Computed values

Within MACE-MPA-0 (machine-learned potential), tetragonal SnCdTl2Te4 [I-42m, no. 121] (-0.75% uniaxial strain along [110]) is found to have a strain energy of 0.144 meV atom⁻¹ and a uniaxial stress σ (positive in tension) of -0.173 GPa. Within PBE+D3(BJ), rhombohedral SnIn3Au2 [R3m, no. 160] (+1.5% uniaxial strain along [1-100], other dimensions held) is found to have a density of states N(E) averaged over approximately EF ± 0.2 eV of 0.359 states/eV per atom. Within rev-vdW-DF2, tetragonal CuGe2Zn3O6 [P4mm, no. 99] is found to have a volume of 13.8 Å^3/atom. orthorhombic titanium disulfide [Pca21, no. 29] (on the lattice of HfS2) was studied in DFT-LDA, where its CBM effective mass equals 1.73 mₑ. Experiment gives TiS2 (C6, P-3m1) an electron mass of 1.5 m_e (single crystal, 9e+20 carriers per cm³, 298 K, n-type, Ti-rich). Within DFT (PBEsol), trigonal InCu2ScO4 [P-3m1, no. 164] (-1.5% biaxial strain in the (0001) plane) (remark: doubtful) is found to have a mean in-plane stress (negative in compression) of -3.374 GPa. trigonal HgCd2S2Se [P3m1, no. 156] (+1.6% biaxial strain in the (0001) plane) was studied in optB86b-vdW, where its volume equals 27.4 Å^3/atom. Within DFT (PBE), RuRhCo2 [Cmmm] (-0.8% biaxial strain in the (001) plane) is found to have a net magnetization of 0.49 μ_B/atom. VCrSe2 [C2/m] (-1.2% uniaxial strain along [010]) was studied in DFT (PBE), where its net magnetization equals 0.00 μ_B/atom. Within GW (G0W0@PBEsol), aluminum arsenide (at 4 GPa) is found to have a calculated direct band gap of 3.115 eV. As measured, AlAs (F-43m) at ambient pressure has a smallest direct gap of 3.0 eV (300 K). orthorhombic ordered Ba0.5Ca0.5ZrO3 [Imm2, no. 44] was studied in DFT (PBE), where its volume equals 14.2 Å^3/atom. titanium dioxide-II was studied in DFT (PBEsol), where its volume equals 10.2 Å^3/atom. As measured, TiO2 (P42/mnm) has a volume of 10.41 Å³/atom (diffraction). Within PET-OMat-S (machine-learned potential), trigonal ordered Ga0.5Al0.5As0.5Sb0.5 [P3m1, no. 156] (+1.6% biaxial strain in the (0001) plane) is found to have a lowest zone-centre optic mode frequency (negative when imaginary) of 54.86 cm-1. Na2CoNiO4 [Pc] was studied in PBE+U, where its volume equals 13.9 Å^3/atom. cubic PtCoMoTi [F-43m, no. 216] was studied in PET-OMat-S (machine-learned potential) (remark: not the ground state), where its speed of sound (longitudinal, polycrystalline) equals 4.814 km s⁻¹, its transverse acoustic velocity vT in polycrystalline form equals 2.185 km s⁻¹ and its elastic Debye temperature θD equals 302.8 K. face-centered cubic cobalt was studied in DFT (PBEsol), where its volume equals 10.4 Å^3/atom. Experimentally, Co (Fm-3m) has a volume of 11.13 Å³/atom (291 K, diffraction). Within DFT (PBEsol), tetragonal ordered K0.5Na0.5TaO3 [P4/mmm, no. 123] is found to have a calculated direct band gap of 2.251 eV. Within DFT (PBEsol), rhombohedral ordered Al0.5InGa0.5O3 [R3, no. 146] is found to have a calculated direct band gap of 2.057 eV. orthorhombic LiNa5S6 [Amm2, no. 38] was studied in PET-OMat-S+D3(BJ) (machine-learned potential), where its formation enthalpy equals -0.98 eV per atom. In2Ga2PSbAs2 [C2] (at 2 GPa) was studied in HSEsol, where its calculated band-gap energy equals 0.71 eV. Within r2SCAN meta-GGA, Cu2GaVSe4 [I-4] (remark: doubtful: it includes the strain energy of another functional's geometry) is found to have a formation enthalpy of -0.58 eV per atom. Within DFT-LDA, cubic barium titanate [Pm-3m, no. 221] is found to have a crystal density of 6.274 g/cm³, an average nearest-neighbor distance of 2.140 Å, a cell length a of 3.952 Å and a mean Ba-site bond distance (CN = 12) of 2.794 Å. When BaTiO3 (Pm-3m) is measured, the density is 6.017 g/cm³ (cubic, above 393 K) and a = 4.009 Å (cubic perovskite, above 125 C). Within rev-vdW-DF2, monoclinic ScIn5N6 [Cm, no. 8] is found to have a calculated direct band gap of 0.469 eV. A nanosheet of BiAgCl4 was studied in HSE06@PBE, where its calculated direct band gap equals 3.144 eV. Within PBE+U, Eu2Co12P7 [P-6] is found to have a net magnetization of 0.84 μ_B/atom. trigonal ordered Sc0.5Al0.5N [P3m1, no. 156] (+3.6% uniaxial strain along [11-20]) was studied in DFT (PBE), where its static dielectric constant equals 12.3. Within PBE0@PBE, LiBaGaF6 [P312] is found to have a calculated direct band gap of 9.182 eV. MgLu2O4 [I4/mmm] (at 4.5 GPa) was studied in DFT-LDA, where its lowest zone-centre optic mode frequency (negative when imaginary) equals -141.2 cm-1. cubic PbFCl [F-43m, no. 216] was studied in DFT (PBE) (remark: without LO-TO splitting), where its maximum zone-center phonon frequency (no LO-TO splitting) equals 190 cm-1. Within DFT (PBE), hexagonal V7Ta3Ge6 [P-62m, no. 189] (+3% biaxial strain in the (10-10) plane) is found to have a density of states N(E) averaged over approximately EF ± 0.4 eV of 0.778 states/eV per atom, a strain energy of 27.82 meV atom⁻¹ and a mean in-plane stress (negative in compression) of 9.123 GPa. Within DFT (PBE), trigonal ordered Si0.5Ge0.25Sn0.25 [P3m1, no. 156] is found to have a volume of 24.7 Å^3/atom. Within rev-vdW-DF2, cubic SnZnPt2 [F-43m, no. 216] (at 8 GPa) (remark: without LO-TO splitting) is found to have a maximum zone-center phonon frequency (no LO-TO splitting) of 163 cm-1. tetragonal ordered Cs0.6Na0.4Br [I4/mmm, no. 139] was studied in PET-MAD-S 1.6 (machine-learned potential), where its volume equals 40.7 Å^3/atom.